Computed values

According to PBE+U, Cu2NiV3O8 (C2/m) has an atomic volume of 11 A^3/atom.
According to r2SCAN, PbSiCSn (P3m1) has a near-Fermi-level density of states (DOS, window half-width ≈ 0.2 eV) of 0.275 states/eV per atom.
In the lab, Zr3N4 (I-43d) shows a volume of 10.94 Å³/atom (diffraction). At the PET-MAD-S 1.6 (machine-learned potential) level, spinel zirconium(IV) nitride shows an atomic volume of 14 A^3/atom.
According to PBE+U, Mn3AsO7 (R3m) has an a of 8.340 Å and a lattice parameter c of 7.040 Å.
At the PBE+D3(BJ) level, ordered AlSe0.75S0.25 (P3m1, No. 156) shows an E_form of -0.7 eV/atom.
At the PW91 level, Cr2 N7 V1 Zr4 (C2/m, No. 12) (remark: doubtful: it includes the strain energy of another functional's geometry) shows an E_form of -1.5 eV/atom.
In the lab, ZnSe (F-43m) shows a band gap of 2.7 eV (p-type). At the PBE0@PBE level, zincblende zinc(II) selenide (P = 3 GPa) shows a calculated min. direct gap of 3.076 eV.
At the PBE level, Lu1 O3 Sc1 (R3, No. 146) shows an E_form of -3.5 eV/atom.
Experimentally, ZrO2 (Fm-3m) has a Young's modulus of 200 GPa (cubic, ceramic, 293 K), a C11 of 410 GPa (cubic, single crystal, Y2O3-stabilised, 4-20 wt% Y2O3), a C12 of 110 GPa (cubic, single crystal) and a C44 of 60 GPa (cubic, single crystal, Y2O3-stabilised, 4-20 wt% Y2O3). Experimentally, ZrO2 (monoclinic, P21/c) has a shear modulus of 97 GPa (polycrystal, extrapolated to zero porosity). At the r2SCAN level, fluorite zirconium dioxide shows a G_VRH of 114.0 GPa, a Young's modulus (Voigt–Reuss–Hill average) of 297.9 GPa, a stiffness matrix element C11 of 555.4 GPa, a stiffness matrix element C12 of 108.0 GPa and a stiffness matrix element C44 of 69.96 GPa.
At the PBEsol level, YScN2 (I41/amd) shows a lowest zone-center optical phonon frequency (negative if imaginary) of 47.40 cm⁻¹.
Experiment gives unstrained MgSiP2 (I-42d) an electronic permittivity of 7.423 (single crystal, in the basal plane, ellipsometry). At the PBEsol level, chalcopyrite magnesium silicon phosphide (ε_[001] = +0.8%, uniaxial) (remark: doubtful) shows an average ε_∞ of 8.843 and a mean long-wavelength refractive index of 2.974.
At the SCAN level, a two-dimensional (2D) nanosheet of SnO2 (stannic oxide) shows a calculated min. direct gap of 3.925 eV.